Simulation summary

PET-OMAD-S (machine-learned potential) gives BCRb in P6_3/mmc a volume of 12.5 Å³/atom.
DFT (PBEsol) gives Bi2CeLi3 in P-3m1 a magnetic moment of 0.17 μB/atom.
DFT (PBEsol) predicts that bismuth sesquioxide in R-3c has a volume of 15.9 Å³/atom. In experiments on Bi2O3 (P-421c), the volume is 16.91 Å³/atom (diffraction).
r2SCAN meta-GGA predicts that Ba3Nb2O9Sr in P-3m1 (+1.2% biaxial strain in the (0001) plane) has an energy relative to the unstrained cell of 2.577 meV/atom and a mean in-plane stress, positive in tension of 2.206 GPa.
r²SCAN+D3(BJ) gives MgAl2S4 in R-3m a lattice constant a of 3.678 Å, a lattice constant c of 36.54 Å, a density of 2.403 g/cm³ and a mean distance to the nearest neighbour of 2.256 Å.
DFT (PBEsol) gives NiSn in P2_1/m (on the lattice of CuSn) a mean distance to the nearest neighbour of 2.572 Å and a mean distance from the Ni site to its 9 nearest neighbours of 2.714 Å.
SOGGA gives As2CaCu4 in R-3m a formation energy of -0.37 eV/atom.
SCAN+rVV10 predicts that Mg4O8SiTi in F-43m has a volume of 9.8 Å³/atom.
HSE12 predicts that C7Mo2Si2Ti3 in R3m (-1.5% biaxial strain in the (0001) plane) has an energy relative to the unstrained cell of 6.999 meV/atom and a mean in-plane stress, positive in tension of -6.475 GPa.
HSE06 hybrid DFT gives Co2CuTi3 in P-3m1 (remark: doubtful: it includes the strain energy of another functional's geometry) a formation energy of -0.37 eV/atom.
DFT (PBEsol) predicts that Lu2Mg in P6_3/mmc has a formation energy of 0.05 eV/atom.
PET-OMat-S (machine-learned potential) predicts that Au2Ge2ScY in P3m1 (+0.8% biaxial strain in the (0001) plane) (remark: without LO-TO splitting) has a highest zone-center phonon of 220 cm-1.
HSE06 hybrid DFT gives cubic MnZrF6 in Fm-3m (+1% biaxial strain in the (001) plane) a volume of 17.9 Å³/atom.
PBEsol+DMFT gives ordered Mo1.5W0.5O3 in R3 a largest lasting moment of a d shell in the paramagnet of 0.020 μB, a largest instantaneous moment of a d shell of 1.628 μB and a mass enhancement of the quasiparticles of 1.101.
r2SCAN meta-GGA gives AsIn6P3Sb2 in P3m1 a volume of 29.2 Å³/atom.
PBEsol+DMFT gives C2NbTa2 in R-3m a largest lasting moment of a d shell in the paramagnet of 0.042 μB, a largest instantaneous moment of a d shell of 1.661 μB and a mass enhancement of the quasiparticles of 1.013.